Simulation summary

DFT (PBE) run on Cd3Mg2SeTe4 [R3m, rhombohedral] finished: formation energy per atom = -0.7 eV atom⁻¹
PET-OMat-S (machine-learned potential) run on In2O3 [P-3m1, trigonal] finished: cell volume per atom = 13 Å^3/atom; vs observed: In2O3 (R-3c): volume = 12.61 Å³/atom (diffraction)
DFT (PBE) run on zincblende BP, -1.5% biaxial strain in the (111) plane finished: ε∞ (isotropic average) = 9.151, n_avg (long-wavelength limit, mean over directions) = 3.025, birefringence n∥ − n⊥ relative to the optic axis = 0.031; vs observed: unstrained BP (zinc-blende, F-43m): electronic permittivity = 8.2; unstrained BP (zincblende, F-43m): refractive index = 3.1 (300 K)
DFT (PBE) run on IrMn3 [P63/mmc, hexagonal], +0.8% biaxial strain in the (10-10) plane finished: near-Fermi-level density of states (DOS, window half-width ≈ 0.2 eV) = 1.122 states/eV per atom, E_strain = 2.656 meV per atom, mean in-plane normal stress in the tension-positive convention = 4.425 GPa
HSE06@PBE run on AuRb [Pm-3m, cubic], +1.5% biaxial strain in the (001) plane finished: theoretical minimum direct band gap = 2.068 eV
revPBE run on AlYIn2N4 [Cm, monoclinic] (remark: doubtful: it includes the strain energy of another functional's geometry) finished: formation energy per atom = -0.4 eV atom⁻¹
WC run on CrYGe3 [P63/mmc, hexagonal], spins ferromagnetic finished: net magnetization = 0.3 μB/atom
DFT-LDA run on Zn3SeTe2 [P3m1] finished: cell volume per atom = 25 Å^3/atom
DFT (PBEsol) run on Bi2AlGa [P3m1, trigonal] finished: cell volume per atom = 32 Å^3/atom
DFT (PBE) run on Co8IrTa2Zr [Cm, monoclinic] finished: cell volume per atom = 13 Å^3/atom
DFT (PBEsol) run on AlLuGeO5 [Amm2, orthorhombic], at 6 GPa finished: cell volume per atom = 11 Å^3/atom
DFT (r2SCAN) run on ZrTa4C5 [C2/m], +0.8% biaxial strain in the (001) plane finished: cell volume per atom = 12 Å^3/atom